Q: What does HSE06 give for ZnCdSeTe (P3m1)?
A: The computed minimum direct band gap is 0.719 eV.

Q: What does HSE06@PBE give for rutile GeO2 (P42/mnm) (biaxial ε∥ = -0.8%, (001) plane)?
A: The computed minimum direct band gap is 4.013 eV.
In experiments on unstrained GeO2 (rutile, P42/mnm), the optical gap is 5.35 eV (direct-allowed transition).

Task: estimate the HSE06 result for cubic TiPbO3 (P = 5 GPa).
Answer: computed minimum direct band gap 2.663 eV

Q: What does mBJ give for AuSbV2O7 (C2) (biaxial ε∥ = +3%, (001) plane)?
A: The computed minimum direct band gap is 2.057 eV.

Task: estimate the GLLB-SC result for BiKO2 (R-3m).
Answer: computed minimum direct band gap 3.308 eV

Q: What does revTPSS give for ordered Hf0.5Ti0.5S2 (P-3m1) (biaxial ε∥ = +2%, (0001) plane)?
A: The computed minimum direct band gap is 0.287 eV.

Q: What does HSE06@PBE give for In2GaAlN4 (Pm)?
A: The computed minimum direct band gap is 1.836 eV.

Task: estimate the r²SCAN+rVV10 result for SI (Aea2) (lattice fixed to that of SBr).
Answer: computed minimum direct band gap 1.616 eV

Q: What does HSE06@PBE give for an atomically thin sheet of GeBiSbS4 (+2% in-plane biaxial strain)?
A: The computed minimum direct band gap is 1.377 eV.

Task: estimate the HSE06 result for SnTiPb2O6 (Pmm2) (biaxial ε∥ = -1.5%, (001) plane).
Answer: computed minimum direct band gap 3.370 eV

Task: estimate the mBJ result for monoclinic HfO2 (P21/c).
Answer: computed minimum direct band gap 5.750 eV
When HfO2 (P21/c) is measured, the smallest direct gap is 5.61 eV (monoclinic, powder, 300 K, diffuse reflectance).

Task: estimate the GW (G₀W₀@PBE) result for ordered Sc0.5Al0.5N (P3m1).
Answer: computed minimum direct band gap 4.545 eV

Task: estimate the HSE06@PBE result for SnO2 (P6222).
Answer: computed minimum direct band gap 3.530 eV
Experiment gives SnO2 (P42/mnm) a band gap of 3.6 eV (300 K, optical).

Task: estimate the HSE06@PBE result for ordered Al0.25Ga0.75P (P-43m) (biaxial ε∥ = -1.2%, (001) plane).
Answer: computed minimum direct band gap 2.180 eV

Task: estimate the PBEsol result for SnSiO4 (I-4) (+1% biaxial strain in the (110) plane).
Answer: computed minimum direct band gap 3.465 eV

Q: What does HSEsol give for ordered Ge0.1Si0.9 (I-4) (biaxial ε∥ = -2.4%, (001) plane)?
A: The computed minimum direct band gap is 1.406 eV.

Q: What does HSE06 give for PbSnCl6 (R3)?
A: The computed minimum direct band gap is 3.803 eV.

Task: estimate the PBE result for MgGeN2 (P21/c).
Answer: computed minimum direct band gap 2.130 eV
In experiments on MgGeN2 (Pna21), the band gap is 4.28 eV (film, optical transmittance).

Task: estimate the r2SCAN result for WSeTe (P-6m2).
Answer: computed minimum direct band gap 0.663 eV

Q: What does PBE0@PBE give for Li2NaRbO2 (Pmn21) (uniaxially strained by +2.4% along [001])?
A: The computed minimum direct band gap is 3.770 eV.

Task: estimate the LDA result for Ti2CO2 (I-4m2) (at 8 GPa).
Answer: computed minimum direct band gap 0.488 eV

Q: What does PW91 give for ordered Sc0.75In0.25N (R-3m) (P = 20 GPa)?
A: The computed minimum direct band gap is 1.599 eV.

Q: What does PBE0@PBE give for cubic TaNaO3 (Pm-3m) (strained +3% in shear between [110] and [001])?
A: The computed minimum direct band gap is 5.442 eV.
In the lab, unstrained TaNaO3 (orthorhombic, Pnma) shows a band gap of 4.1 eV (direct).

Q: What does HSE06@PBE give for ZrLi2SeO6 (R-3) (lattice fixed to that of Li2ZrTeO6)?
A: The computed minimum direct band gap is 3.844 eV.